First-principles data

WC predicts that Hf2P2S [P-3m1, trigonal] (remark: doubtful: the gap is so narrow that the bands may be crossed or inverted) has a calculated lowest direct band-gap energy E_dir of 0.712 eV.

LDA predicts that the (001) surface of CdAs [Pbca, orthorhombic] (12.3 Å film) has a calculated lowest direct band-gap energy E_dir of 0.459 eV.

HSE06@PBE gives the (11-20) surface of wurtzite GaP [P63mc] (3.8 Å film) a calculated lowest direct band-gap energy E_dir of 2.765 eV. Measurements on GaP (P63mc) find a band gap of 2.19 eV (nanostructure, film, 10 K, photoluminescence excitation).

HSE06@PBE predicts that the (11-20) surface of Mg2ZnS3 [P-3m1, trigonal] (3.6 Å film) has a calculated lowest direct band-gap energy E_dir of 3.001 eV.

r²SCAN gives the (010) surface of Lu2YN3 [Immm, orthorhombic] (4.8 Å film) a calculated lowest direct band-gap energy E_dir of 0.918 eV.

GGA-PBE predicts that the (001) surface of MgO [Fm-3m, cubic] (8.3 Å film) has a calculated lowest direct band-gap energy E_dir of 3.684 eV. In the lab, bulk MgO (cubic, Fm-3m) shows a band gap of 7.5 eV.

HSEsol gives Ge2PBr [Pmn21, orthorhombic] a calculated lowest direct band-gap energy E_dir of 1.696 eV.

PBE+D2 gives a 2D form of Sb2Se3 [Pnma, orthorhombic] (3 layers) a calculated lowest direct band-gap energy E_dir of 0.862 eV. Measurements on bulk Sb2Se3 (Pnma) find a smallest direct gap of 1.22 eV.

B3LYP gives 2H-WTe2 a calculated lowest direct band-gap energy E_dir of 1.763 eV.

HSE06@PBE gives a 2D form of Sn2BiNbO6 [R3, rhombohedral] (1 layer) a calculated lowest direct band-gap energy E_dir of 4.155 eV.

GLLB-SC gives the (010) surface of Ge2SiN4 [P21/m, monoclinic] (7.6 Å film) a calculated lowest direct band-gap energy E_dir of 2.281 eV.

HSE predicts that the (0001) surface of Sc2O3 [P-3m1, trigonal] (22.2 Å film) has a calculated lowest direct band-gap energy E_dir of 5.654 eV. Experimentally, bulk Sc2O3 (bixbyite, Ia-3) has a band gap of 6.3 eV.